Computed values

Formula; Space group; Case; Theory; Remark; Result; lab value
RhLa; Cmcm; -; SCAN; -; E_form -0.79 eV/atom; formation enthalpy -113 kJ/mol, or -0.584 eV/atom (298 K, high temperature calorimetry)
CsCl-type TlBr; -; -; revTPSS; -; "P-wave velocity 2.28 km/s; transverse sound velocity 1.24 km/s; Debye temp. 131 K"; longitudinal speed of sound 2.133 km/s (CsCl type, single crystal, 293 K, Hill average of single-crystal constants, ultrasonic pulse), transverse speed of sound 1.096 km/s (CsCl type, single crystal, 298 K, Hill average of single-crystal constants, ultrasonic pulse), Debye temperature 114 K (from elastic constants)
K2SO4; Pnma; -; PET-MAD, harmonic, on a structure that the potential relaxed and DFT didn't; without LO-TO splitting; highest Γ-point phonon frequency 1143 cm-1; highest zone-centre phonon 1146 cm⁻¹ (powder, Raman)
diamond cubic Si; Fd-3m; -; optB86b-vdW; -; "elastic stiffness constant C33 154 GPa; elastic stiffness constant C44 75.3 GPa; elastic stiffness constant C66 75.3 GPa"; C33 166.1 GPa (single crystal, sample axes, axes 1 and 2 not cube axes, laser ultrasonics group velocity), C44 79.62 GPa (cubic, single crystal, 298 K)
Ga5Ba4LiSe12; P-42_1c; -; LAK; -; E_form -1.42 eV/atom; -
normal spinel Al2MgO4; -; based on the r2SCAN crystal structure; G0W0 from PBE; -; calculated band gap 8.32 eV; -
half-Heusler HfCoSb; F-43m; -; vdW-DF2; -; calculated band gap 1.03 eV; -
C15 CaAl2; Fd-3m; -; B3LYP; -; E_form -0.42 eV/atom; formation enthalpy -100 kJ/mol, or -0.346 eV/atom